Calculations on RuNi3Ge2Si2 in Pm, monoclinic (-2% biaxial strain in the (001) plane) with MACE-MPA-0 (machine-learned potential) yield a volume of 13.1 Å³ per atom.
With PBEsol, we obtain for WMo2C3 in P-6m2 a volume of 10.2 Å³ per atom.
With r2SCAN, we obtain for the tin lead germanide SnPbGe2 in Cm, monoclinic a volume of 30.2 Å³ per atom.
Calculations on AgZn intermetallic in P4/mmm, tetragonal (started as P4/mmm) with MACE-MPA-0 (machine-learned potential) (remark: doubtful) yield a volume of 16.1 Å³ per atom. Experimentally, AgZn (Pm-3m) has a volume of 15.72 Å³/atom (diffraction).
With PET-MAD-S 1.6 (machine-learned potential), we obtain for Hg3SeTe2 in P-3m1, trigonal a volume of 26.9 Å³ per atom.
Calculations on osbornite (TiN) with GFN1-xTB (tight binding) yield a volume of 9.2 Å³ per atom. Measurements on TiN (Fm-3m) find a volume of 9.49 Å³/atom (diffraction).
Calculations on CsCuO in Cmcm with MACE-MPA-0+D3(BJ) (machine-learned potential) yield a volume of 25.0 Å³ per atom. In the lab, CsCuO (Cmcm) shows a volume of 25.60 Å³/atom (diffraction).
Calculations on Sr2ZrSnO6 in P4/m (+1% biaxial strain in the (110) plane) with PET-OMat-S (machine-learned potential) yield a volume of 14.2 Å³ per atom.